DFT results

orthorhombic TiGeO4 in Pmn2_1 / rigid-ion Morse (force field) / volume: 9.9 Å³ per atom
orthorhombic Fe2Co2PtNi in Amm2 / GGA-PBEsol / volume: 11.6 Å³ per atom
cubic gold (Au) in Fm-3m / PET-OMAD-S (machine-learned potential) / volume: 16.9 Å³ per atom [measured: volume 16.96 Å³/atom (diffraction)]
tetragonal Na2PdI2Br4 in I4/mmm / rev-vdW-DF2 / volume: 32.0 Å³ per atom